Calculated properties

We ran DFT-r2SCAN on K2NiF4-type calcium orthosilicate (-1% biaxial strain parallel to (100)) (remark: without LO-TO splitting) and found that its highest-frequency Γ mode without LO–TO splitting is 780 1/cm. When rhombohedral LaAuO2 (space group R-3m, no. 166) (in the AgLaO2 lattice) is calculated with DFT-r2SCAN (remark: without LO-TO splitting), the highest-frequency Γ mode without LO–TO splitting is 611 1/cm. When orthorhombic stannic sulfide (space group Pbca, no. 61) (in the ZrS2 lattice) is calculated with PET-MAD-S 1.6 (machine-learned potential) (remark: without LO-TO splitting), the highest-frequency Γ mode without LO–TO splitting is 371 1/cm. Measurements on unstrained SnS2 (P-3m1) find a highest zone-centre phonon of 339 cm⁻¹ (single crystal, room-temperature far-infrared reflectivity). When orthorhombic GaPt2CaSr (space group Imm2, no. 44) is calculated with DFT-r2SCAN (remark: without LO-TO splitting), the highest-frequency Γ mode without LO–TO splitting is 212 1/cm. We ran DFT-PBEsol on tetragonal PdKRbH2 (space group I4mm, no. 107) (remark: without LO-TO splitting) and found that its highest-frequency Γ mode without LO–TO splitting is 1701 1/cm. When orthorhombic Li3Cl2At (space group Imm2, no. 44) (+2.4% biaxial strain parallel to (001)) is calculated with DFT-PBEsol (remark: without LO-TO splitting), the highest-frequency Γ mode without LO–TO splitting is 369 1/cm. We ran DFT-r2SCAN on CsPtO6I (space group P312) (remark: without LO-TO splitting) and found that its highest-frequency Γ mode without LO–TO splitting is 662 1/cm. We ran PET-MAD-S 1.6 (machine-learned potential) on CuAl2-type NiTa2 (space group I4/mcm, no. 140) (-1.5% biaxial strain parallel to (001)) (remark: without LO-TO splitting) and found that its highest-frequency Γ mode without LO–TO splitting is 314 1/cm.